Calculated properties

ordered PdTe0.5Se1.5 (space group P2_1) was studied in PBE, where its calculated widest gap in the density of states around E_F equals 0.385 eV and its calculated energy gap between occupied and unoccupied states equals 0.385 eV.

Within rev-vdW-DF2, Bi substituting for Se in WMoSeTe3 (space group P3m1) (1 in 4) is found to have a calculated widest gap in the density of states around E_F of 0.388 eV and a calculated energy gap between occupied and unoccupied states of 0.000 eV.

A neutral As-on-Sb antisite defect (As_Sb) (site 2 of 2) in Al3As2Sb (space group P3m1) (36-atom cell) was studied in r2SCAN, where its calculated widest gap in the density of states around E_F equals 0.889 eV and its calculated energy gap between occupied and unoccupied states equals 0.889 eV.

As measured, GaInO3 (β-Ga2O3 type, C2/m) has a band gap of 3.3 eV (approximate). hexagonal GaInO3 was studied in mBJ, where its calculated widest gap in the density of states around E_F equals 3.753 eV and its calculated energy gap between occupied and unoccupied states equals 3.753 eV.

Within PW91, Pb3SrS2Se2 (space group R-3m) is found to have a calculated widest gap in the density of states around E_F of 0.801 eV and a calculated energy gap between occupied and unoccupied states of 0.801 eV.

As substituting for Se in a sheet of Al2SeS (1 in 9) was studied in HSE06@PBE, where its calculated widest gap in the density of states around E_F equals 1.255 eV, its calculated energy gap between occupied and unoccupied states equals 1.006 eV and its maximum atom-resolved spin moment equals 0.194 μB.

A Ge-for-Al substitution (Ge_Al) in NbAlMg2O6 (space group R3) (1 in 4) was studied in LDA, where its calculated widest gap in the density of states around E_F equals 3.498 eV and its calculated energy gap between occupied and unoccupied states equals 0.060 eV.

Experimentally, undoped Si3N4 (P31c) has an optical gap of 5.6 eV (powder, diffuse reflectance edge). A neutral N vacancy (site 2 of 4) in α-Si3N4 (space group P31c) (28-atom cell) was studied in PBEsol, where its calculated widest gap in the density of states around E_F equals 2.409 eV and its calculated energy gap between occupied and unoccupied states equals 0.000 eV.